Calculated properties

According to GGA-PBEsol, cubic PTO (started as Pm-3m) has a mean atomic volume of 12.1 Å3/atom. As measured, PbTiO3 (P4mm) has a volume of 12.63 Å³/atom (diffraction).